Computed values

PET-OMat-S (machine-learned potential) gives CsCl-type GaRh a formation energy from the elements of -0.66 eV/atom. In the lab, GaRh (Pm-3m) shows a formation enthalpy of -146.4 kJ/mol (powder, high-temperature direct synthesis calorimetry).
r²SCAN gives BaCs2Te2 (space group Ibam) a formation energy from the elements of -1.48 eV/atom.
HSE06 gives BaLaPd2As2 (space group P-3m1) (remark: doubtful: it includes the strain energy of another functional's geometry) a formation energy from the elements of -1.34 eV/atom.
GGA-PBEsol predicts that In2Ce (space group Cmmm) has a formation energy from the elements of -0.37 eV/atom.
r2SCAN+D3(BJ) gives WTaS4 (space group P-6m2) a formation energy from the elements of -1.10 eV/atom.
PET-OMat-S (machine-learned potential) gives LiGe2 (space group R-3m) a formation energy from the elements of -0.12 eV/atom.
PET-OMat-S (machine-learned potential) predicts that Pb3Zn5S8 (space group P3m1) has a formation energy from the elements of -0.60 eV/atom.
PBEsol+D3(BJ) gives Cs2InBr5 (space group P4/mmm) (remark: doubtful: it includes the strain energy of another functional's geometry) a formation energy from the elements of -1.61 eV/atom.
PET-OMAD-S (machine-learned potential) predicts that CdPb3S4 (space group R-3m) has a formation energy from the elements of -0.54 eV/atom.
GGA-PBEsol gives MgLi2I4 (space group Imma) a formation energy from the elements of -1.30 eV/atom.
GGA-PBEsol gives cubic perovskite HfSrO3 (relaxed from Pmmm) a formation energy from the elements of -3.47 eV/atom. As measured, HfSrO3 (Pnma) has a formation enthalpy of -426.26 kcal/mol (298 K).
GGA-PBEsol gives Zn2HgSn2Se5 (space group R3m) a formation energy from the elements of -0.35 eV/atom.